DFT (PBE) predicts that cubic silver(I) oxide (Pn-3m, #224) (under biaxial strain of -1.6% in the (001) plane) has an average volume per atom of 19 Å^3/atom. Experimentally, unstrained Ag2O (Pn-3m) has a volume of 17.50 Å³/atom (diffraction).
rSCAN predicts that VGa2 (P6422) has an average volume per atom of 15 Å^3/atom.